GW (G0W0 from PBE) run on Al2Ga2SbAs3 [Cmm2] finished: computed energy band gap = 1.0 eV
LDA (VWN) run on 2H-NbSe2 [P6_3/mmc, #194], 2D form, 3 layers finished: computed energy band gap = 0.0 eV; vs experimental value: bulk NbSe2 (P63/mmc): band gap = 0 eV (a metal, no gap)
rev-vdW-DF2 run on WTeSe [C2/m, #12], 2D form, 1 layer finished: computed energy band gap = 1.3 eV
HSE06 run on Te(0001) surface [P3_121, #152], 4.0 Å film finished: computed energy band gap = 0.0 eV; vs experimental value: bulk Te (P3121): band gap = 0.33 eV (0 K, direct)